Calculated properties

## MnFe2Ge (Fm-3m)
GGA-PBEsol results
remark: not the ground state
net magnetic moment μ: 0.8 Bohr magnetons per atom
experimental value: MnFe2Ge (hexagonal DO19, P63/mmc): saturation moment per atom 1.255 μB (5 K, vibrating sample magnetometry)

## HfO<sub>7</sub>Sr<sub>3</sub>Ti (I4mm)
SevenNet-l3i5+D3(BJ) (machine-learned potential) results
lowest ω<sub>opt</sub>(Γ) (< 0 if imaginary): -152.2 cm-1

## alpha-trisilicon tetranitride, under biaxial strain of -0.75% in the (0001) plane
DFT-LDA results
hole effective mass (harmonic mean over directions): 1.457 m₀

## MgTe<sub>2</sub>Zn (P-4m2)
PET-MAD-S 1.6 (machine-learned potential) results
remark: without LO-TO splitting
highest Γ-point phonon frequency: 276 cm-1

## Ag3V2CrO6 (C2/m)
r²SCAN results
net magnetic moment μ: 0.0 Bohr magnetons per atom

## Al<sub>4</sub>NP<sub>3</sub> (R3m)
PET-MAD-S 1.6 (machine-learned potential) results
remark: without LO-TO splitting
highest Γ-point phonon frequency: 706 cm-1

## Ti2Ni2GeSi (P21/m), -0.5% biaxial strain in the (010) plane
r²SCAN results
remark: doubtful: the average over energy may be far from the value at the Fermi level itself, and can even change the other way
density of electronic states g(E) within roughly 0.4 eV on either side of the Fermi level: 0.487 states/eV per atom

## AsO<sub>6</sub>Pb<sub>2</sub>Ta (Amm2), lattice parameters set to Pb<sub>2</sub>SbTaO<sub>6</sub> values
GGA-PBEsol results
mean nearest-neighbour (NN) spacing: 1.948 Å
average distance from the As site to its 6 nearest neighbors: 2.198 Å

## AsGa<sub>3</sub>P<sub>2</sub> (P3m1)
GGA-PBE results
V/N: 22 Å3/atom

## Cd<sub>4</sub>Mg<sub>2</sub>S<sub>3</sub>Se<sub>3</sub> (P3m1), under 8 GPa
DFT-LDA results
computed bandgap: 1.0 eV

## HfO<sub>6</sub>Zr<sub>2</sub> (C2), under uniaxial strain of +2.4% in the [100] direction, other dimensions fixed
GGA-PBE results
remark: doubtful
hole effective mass (harmonic mean over directions): 2.204 m₀

## N<sub>4</sub>NbTa<sub>2</sub>Zr (Cmmm)
SevenNet-l3i5 (machine-learned potential) results
remark: without LO-TO splitting
highest Γ-point phonon frequency: 521 cm-1

## O<sub>9</sub>Pb<sub>3</sub>Ti<sub>2</sub>Zr (Pm), +3% shear, axes [100] and [010]
GGA-PBEsol results
remark: doubtful
hole effective mass (harmonic mean over directions): 0.517 m₀

## PtPdNi2Ge4 (Pm)
SevenNet-l3i5 (machine-learned potential) results
isotropic shear modulus μ (Hill approximation): 35.46 GPa
Young's modulus (Voigt–Reuss–Hill average): 98.11 GPa
ν<sub>H</sub>: 0.384
polycrystalline longitudinal sound velocity: 4.392 km/s
speed of sound (shear waves, polycrystal): 1.909 km/s
θ<sub>D</sub>^el: 259.5 K

## AsNb<sub>2</sub>P<sub>3</sub>Ta<sub>2</sub> (Pmm2), uniaxial [100] strain of +2.4%
r²SCAN+rVV10 results
computed bandgap: 0.0 eV

## SnO2 (I41/amd), on the lattice of TiO2
GW (G₀W₀@PBE) results
computed bandgap: 5.9 eV
experimental value: unstrained SnO2 (P42/mnm): band gap 3.54 eV

## Ge<sub>2</sub>MgSnTe<sub>5</sub> (P3m1)
PET-OMat-S (machine-learned potential) results
remark: doubtful: it includes the strain energy of another functional's geometry
ΔE<sub>f</sub>: -0.2 eV per atom

## moncheite (platinum ditelluride)
PBE+D3(BJ) results
ΔE<sub>f</sub>: -0.4 eV per atom
experimental value: formation enthalpy -81 kJ/mol (powder, 298.15 K, calorimetry)

## rock salt rubidium bromide
AM05 results
computed E<sub>g</sub>^dir: 4.266 eV
experimental value: band gap 7.7 eV (single crystal)

## SbScSeTe<sub>2</sub>, 2D form
DFT-LDA results
EA: 4.5 eV

## cubic titanium(IV) carbide
GGA-PBEsol results
density of electronic states g(E) within roughly 0.2 eV on either side of the Fermi level: 0.150 states/eV per atom
⟨v<sub>F</sub>⟩: 5.642 10⁵ m/s
isotropic shear modulus μ (Hill approximation): 188.0 GPa
Young's modulus (Voigt–Reuss–Hill average): 456.7 GPa
C<sub>11</sub>: 555.5 GPa
C<sub>12</sub>: 122.1 GPa
experimental value: shear modulus 193.1 GPa, Young's modulus 448 GPa (cubic), C11 500 GPa (NaCl structure), C12 113 GPa (cubic, single crystal, 298 K)

## GeO<sub>8</sub>Zr<sub>3</sub> (Pmmm)
PBE0@PBE results
computed E<sub>g</sub>^dir: 3.868 eV

## InGa3PAs3 (Pmm2), -1.5% uniaxial strain along [010]
GGA-PBE results
V/N: 24 Å3/atom

## HfN<sub>3</sub>VZr (Imm2)
SevenNet-l3i5 (machine-learned potential) results
V/N: 11 Å3/atom